## NbTaTiC3 [P-3m1, No. 164], P-3m1 configuration, 0% heteroatomic pairs
PBEsol results
volume: 11 Å³ per atom

## rutile TiO2 [P42/mnm], +3% biaxial strain in the (110) plane
vdW-DF2 results
volume: 12 Å³ per atom
expt.: unstrained TiO2 (P42/mnm): volume 10.39 Å³/atom (300 K, diffraction)

## anti-K2NiF4-type Ca4Sb2O, (001)-plane biaxial strain: +0.8%
CHGNet 0.3.0 (machine-learned potential) results
volume: 26 Å³ per atom
expt.: unstrained Ca4Sb2O (I4/mmm): volume 25.53 Å³/atom (diffraction)

## Cu3Ni [Cmmm, No. 65], at p = 3 GPa
r2SCAN results
volume: 11 Å³ per atom

## SiSn [Cm, No. 8]
PBE results
volume: 28 Å³ per atom

## PbNi2Co2Ge [P3m1, No. 156], at p = 5 GPa
PBEsol results
volume: 13 Å³ per atom

## TiZr2HfO8 [Pm, No. 6], -0.5% axial strain in the [001] direction
PBEsol results
volume: 20 Å³ per atom

## SnTi2CaO6 [P4/mmm, No. 123]
MACE-MPA-0+D3(BJ) (machine-learned potential) results
volume: 12 Å³ per atom

## MgZn2S2Se [P3m1], -1.5% biaxial strain in the (0001) plane
PET-OMAD-S+D3(BJ) (machine-learned potential) results
volume: 20 Å³ per atom

## Zr2CSi [Pmmn, No. 59], at p = 4.5 GPa
r2SCAN results
volume: 16 Å³ per atom

## TiPbO2S [P4/mmm, No. 123]
PBE results
volume: 16 Å³ per atom

## HfTaAlC [P-3m1], +2.4% uniaxial strain along [0001]
PBE results
volume: 16 Å³ per atom

## TaVO4 [P-4m2, No. 115]
PET-OMat-S (machine-learned potential) results
volume: 10 Å³ per atom

## Sn5Si3 [Cm, No. 8]
optB88-vdW results
volume: 30 Å³ per atom

## MnPS3 [C2/m, No. 12], (001)-plane biaxial strain: +2%
LDA results
volume: 19 Å³ per atom

## cubic BaTiO3 [Pm-3m], -3% biaxial strain in the (111) plane
PBE results
volume: 13 Å³ per atom
expt.: unstrained BaTiO3 (Pm-3m): volume 12.89 Å³/atom (diffraction)

## PbSn2Si [P-4m2, No. 115]
LAK results
volume: 35 Å³ per atom

## Al2Mo3Nb3 [R32, No. 155]
revPBE results
volume: 17 Å³ per atom

## LuCu6Al6 [Immm], +0.8% biaxial strain in the (001) plane
PET-OMat-S (machine-learned potential) results
volume: 15 Å³ per atom

## Pb2ZrTiO6 [P4mm], +1.6% biaxial strain in the (001) plane
AM05 results
volume: 14 Å³ per atom

## Cu7InO4 [C2/m, No. 12], (001)-plane biaxial strain: +2.25%
MACE-MPA-0 (machine-learned potential) results
volume: 15 Å³ per atom

## MgZn3O4 [I-42m], -1.2% biaxial strain in the (001) plane
AM05 results
volume: 12 Å³ per atom

## Zn2PdPt [Pmmm, No. 47], (001)-plane biaxial strain: +2%
PET-OMAD-S (machine-learned potential) results
volume: 14 Å³ per atom

## NbNaOH3 [P-1, No. 2]
PET-MAD-S 1.6 (machine-learned potential) results
volume: 11 Å³ per atom

## GeSi5 [Imm2, No. 44]
GFN1-xTB (tight binding) results
volume: 22 Å³ per atom

## Ga3Au [Pm-3n, No. 223], at p = 10 GPa
r2SCAN results
volume: 16 Å³ per atom

## MgSnO2 [P4mm, No. 99], at p = 3 GPa
LDA results
volume: 15 Å³ per atom

## SnCdSb2 [I-42d, No. 122], (001)-plane biaxial strain: -0.75%
PBEsol results
volume: 34 Å³ per atom

## FeSi-type RuGe
SevenNet-0 (machine-learned potential) results
volume: 15 Å³ per atom

## In4Ag3Sb [Pm, No. 6]
PBEsol results
volume: 23 Å³ per atom

## CuCoTi2 [P4/mmm, No. 123]
PET-OMat-S (machine-learned potential) results
volume: 14 Å³ per atom

## MgBaSeTe [R3m, No. 160]
PBE results
volume: 31 Å³ per atom